In3As2Sb (Cm)
functional: MACE-MPA-0 (machine-learned potential)
volume: 32 Å³/atom

SnO (tin monoxide) (Pmn2<sub>1</sub>, no. 31), +2.25% shear strain between [001] and [100]
functional: PBE+D3(BJ)
mean distance to the nearest neighbour: 2.154 Å
shortest distance from O to its first shell of neighbours: 2.154 Å
longest distance from O to its first shell of neighbours: 2.171 Å

Na<sub>2</sub>Au (I4/mcm, no. 140)
functional: revPBE
volume: 27 Å³/atom
experiment: volume = 25.31 Å³/atom (diffraction)

La<sub>3</sub>Mn<sub>2</sub>O<sub>7</sub> (Cmcm, no. 63)
functional: DFT (r2SCAN)
largest spin moment on one atom: 4.140 μB

Hf<sub>2</sub>GeSiO<sub>8</sub> (I-4m2, no. 119)
functional: SevenNet-0 (machine-learned potential)
formation energy: -2.9 eV/atom

MgO (magnesium oxide), +3% biaxial strain in the (111) plane
functional: HSE06@PBE
computed band gap: 5.8 eV
experiment: unstrained MgO (Fm-3m): band gap = 7.8 eV

Ta<sub>2</sub>VN<sub>3</sub> (P-62m, no. 189)
functional: DFT (PBE)
density of states within about 0.2 eV of the Fermi level: 0.202 states/eV per atom

BaSrTi<sub>2</sub>O<sub>6</sub> (BST50) (Cm, no. 8), +4.5% shear strain between [100] and [010]
functional: WC
hole mass (harmonic mean over directions): 1.166 m_e
energy relative to the unstrained cell: 4.380 meV/atom
shear stress: 2.816 GPa

Rh (Fm-3m)
functional: DFT (PBE)
volume: 14 Å³/atom
experiment: volume = 13.75 Å³/atom (diffraction)

SnSi2Ge3 (C222)
functional: GFN1-xTB (tight binding)
volume: 24 Å³/atom

AlCrCSi (R3m, no. 160), at 6 GPa
functional: DFT (PBE)
computed band gap: 0.0 eV

AlTaO4 (P2/c)
functional: HSE06@PBE
computed smallest direct gap: 5.683 eV

Ti<sub>2</sub>SeS (Pmm2, no. 25), +3.6% biaxial strain in the (010) plane, other dimensions held
functional: DFT (PBE)
computed band gap: 0.0 eV

CaPbTi<sub>2</sub>S<sub>6</sub> (P4/mmm, no. 123)
functional: DFT (PBEsol)
volume: 21 Å³/atom

monoclinic copper(II) fluoride, -3% uniaxial strain along [001]
functional: DFT (PBE)
remark: not the ground state; doubtful
mean transverse strain: 1.574 %

ScGeSbTe<sub>4</sub> (Cmme, no. 67)
functional: DFT (PBE)
formation energy: -0.4 eV/atom

Ba<sub>2</sub>ZrTe<sub>4</sub> (I4/mmm, no. 139), -2.4% biaxial strain in the (001) plane
functional: DFT (PBEsol)
remark: doubtful
density of states within about 0.2 eV of the Fermi level: 0.081 states/eV per atom

PbZnTe2 (R3m)
functional: DFT (PBE)
electron effective mass: 0.42 m_e

NbHfSiGe (Pmmm, no. 47), at 10 GPa
functional: DFT (PBEsol)
volume: 16 Å³/atom

Pt<sub>3</sub>SSe<sub>5</sub> (P3m1, no. 156), -1% biaxial strain in the (0001) plane
functional: PBE+D3(BJ)
computed band gap: 0.0 eV

AgSeVO<sub>5</sub> (Pbcm, no. 57), +1.5% biaxial strain in the (100) plane, other dimensions held
functional: MACE-MPA-0 (machine-learned potential)
energy relative to the unstrained cell: 2.990 meV/atom
mean in-plane stress, positive in tension: 2.149 GPa

TaNb7C4N4 (C2), +2.4% biaxial strain in the (001) plane
functional: MACE-MPA-0 (machine-learned potential)
volume: 12 Å³/atom

GeCSe<sub>4</sub> (C2/m, no. 12), on the lattice of SnCSe4
functional: DFT (PBEsol)
computed band gap: 0.0 eV

TaNb<sub>3</sub>As<sub>2</sub>P<sub>2</sub> (Cm, no. 8), -2.4% uniaxial strain along [010], other dimensions held
functional: hybrid DFT (HSE06)
computed band gap: 0.0 eV